Simulation summary

ordered Ga0.4Al0.6P0.6As0.4 [Imm2, orthorhombic], (100)-oriented surface, 4.0 Å thin film
functional: LDA
ionization potential: 5.8 eV

ordered InP0.5As0.25Sb0.25 [P1, triclinic], Sn-for-Sb substitution, 1 in every 4 substituted
functional: r²SCAN+rVV10
remark: doubtful
net μ_spin per cell: 0.167 Bohr magnetons
maximum spin magnetic moment on a single atom: 0.020 Bohr magnetons

L12 Pd3Fe, neutral Fe monovacancy, 32 atoms per supercell
functional: GGA-PBEsol
remark: doubtful
net μ_spin per cell: 30.02 Bohr magnetons

ordered Ba0.5Sr0.25Ca0.25TiO3 [I4/mmm, tetragonal]
functional: GGA-PBEsol
remark: doubtful: the cell and its end members may not have kept one structure
enthalpy of mixing ΔH_mix from the P4/mmm end members BaSrTi2O6 and BaCaTi2O6: 0.860 meV atom⁻¹

aluminum orthoniobate [Pbcn, orthorhombic]
functional: GGA-PBEsol
compression modulus: 242 GPa

Sn3CGe2 [P3m1]
functional: PET-OMat-S (machine-learned potential)
average volume per atom: 25 Å³/atom

zinc germanium dinitride [R3m, rhombohedral]
functional: GGA-PBEsol
E_f: -0.1 eV atom⁻¹

ZrWC2 [P-6m2, hexagonal], (11-20)-oriented surface, 4.6 Å thin film
functional: r²SCAN
average DOS within approximately ±0.2 eV of the Fermi level: 0.715 states/eV per atom

Li2MgMnPd4 [R-3m, rhombohedral], In-for-Pd substitution (next to 4 Li, 1 Mg, 3 Mn and 6 Pd), 25% In-doped
functional: r²SCAN
average DOS within approximately ±0.4 eV of the Fermi level: 0.375 states/eV per atom
spin polarisation in the vicinity of the Fermi level: -13.28 %
net μ_spin per cell: 4.276 Bohr magnetons
maximum spin magnetic moment on a single atom: 3.993 Bohr magnetons

RbLaSi4 [C2221, orthorhombic]
functional: PET-OMat-S (machine-learned potential)
shear modulus (VRH average): 23.91 GPa
polycrystalline Young's modulus (Hill): 62.68 GPa
highest Γ-point phonon frequency of the simulation cell: 394.2 cm⁻¹
isotropic Poisson ratio (VRH): 0.311
speed of sound (longitudinal, polycrystalline): 4.723 km s⁻¹
polycrystalline shear wave velocity: 2.475 km s⁻¹

ordered Cd0.5Zn0.5SnO3 [R3, rhombohedral], neutral Sn monovacancy (site 1 of 2), 40 atoms per supercell
functional: RPBE
net μ_spin per cell: 4 Bohr magnetons
maximum spin magnetic moment on a single atom: 0.525 Bohr magnetons

chalcopyrite copper indium ditelluride, (110)-oriented surface, 6.7 Å thin film
functional: PET-OMat-S (machine-learned potential)
surface formation energy: 0.3 J m⁻²

ordered Hf0.8Zr0.2N [Immm, orthorhombic], (010)-oriented surface, 6.8 Å thin film
functional: GGA-PBEsol
remark: doubtful
average DOS within approximately ±0.2 eV of the Fermi level: 0.383 states/eV per atom

carbon [R-3m, rhombohedral], 2D slab, 3 monolayers
functional: HSEsol
remark: doubtful
vacuum work function: 4.4 eV
expt.: C (graphene, P63/mmc): work function = 4.6 eV (monolayer)

ordered Cd0.625Hg0.25Zn0.125Se [P1, triclinic], neutral Cd monovacancy (site 2 of 5), 32 atoms per supercell
functional: r²SCAN
mean outward NN displacement Δr around the defect: -0.189 Å
maximum host-atom displacement: 0.218 Å

tetragonal gamma-lithium aluminium oxide, (001)-oriented surface, 11.0 Å thin film
functional: PBEsol+D3
ionization potential: 6.4 eV

GaAl4As5 [Imm2]
functional: GGA-PBEsol
E_f: -0.4 eV atom⁻¹

CoNiSi2 [Pmc21, orthorhombic], (110)-oriented surface, 11.0 Å thin film
functional: PET-OMat-S (machine-learned potential)
surface formation energy: 1.6 J m⁻²

beta-elemental tin, (100)-oriented surface, 17.3 Å thin film
functional: r²SCAN+SOC
average DOS within approximately ±0.2 eV of the Fermi level: 0.437 states/eV per atom

ordered Ge0.5Sn0.5Si2N4 [Pm, monoclinic]
functional: GGA-PBE
enthalpy of mixing ΔH_mix from the Pm end members GeSi5N8 and GeSn5N8: 69.14 meV atom⁻¹

PbSiGeC [I212121, orthorhombic]
functional: GGA-PBEsol
average volume per atom: 19 Å³/atom

Ti3CN2 [C2/m]
functional: LDA
average DOS within approximately ±0.4 eV of the Fermi level: 0.352 states/eV per atom

molybdenum [Im-3m, cubic], substitutional Re impurity, 12.5% Re-doped
functional: MS2
average DOS within approximately ±0.4 eV of the Fermi level: 0.699 states/eV per atom

tantalum disulphide [R-3m, rhombohedral], 2D slab, 3 monolayers
functional: LDA
remark: doubtful: the differences between the cells may be largely numerical noise or rounding
average DOS within approximately ±0.2 eV of the Fermi level: 0.496 states/eV per atom

Co3RhAl4 [Im-3m, cubic]
functional: PW91
average DOS within approximately ±0.4 eV of the Fermi level: 0.425 states/eV per atom

B2PN [P-4m2, tetragonal]
functional: GGA-PBEsol
calculated widest band gap in the vicinity of the Fermi level: 0.295 eV
calculated occupied-unoccupied gap: 0.295 eV

ordered SnSSe0.5Te0.5 [P3m1, trigonal], As-for-S substitution (site 1 of 2), 25% As-doped
functional: PW91
average DOS within approximately ±0.4 eV of the Fermi level: 0.418 states/eV per atom

dibismuth triselenide [Pnma, orthorhombic], (100)-oriented surface, 17.5 Å thin film
functional: GGA-PBEsol
ionization potential: 5.3 eV

CsCl-type iron monoaluminide
functional: LDA
average DOS within approximately ±0.2 eV of the Fermi level: 1.123 states/eV per atom
average vF: 3.172 10⁵ m/s
spin polarisation in the vicinity of the Fermi level: -59.35 %
maximum spin magnetic moment on a single atom: 0.617 Bohr magnetons
expt.: ordered moment = 0 μB (for Fe)

ordered Si0.5Ge0.5 [R-3m, rhombohedral]
functional: GGA-PBEsol
length of lattice vector a: 3.921 Å
c: 19.18 Å
theoretical density: 3.930 g cm⁻³
average nearest-neighbor distance: 2.372 Å
shortest distance between non-H atoms: 2.345 Å

YPtSb [F-43m], (110) surface, 13.8 Å film
functional: r²SCAN
surface formation energy: 1.2 J m⁻²

ordered BePbAs1.5P0.5 [R3m, rhombohedral]
functional: r²SCAN
calculated Eg: 0.0 eV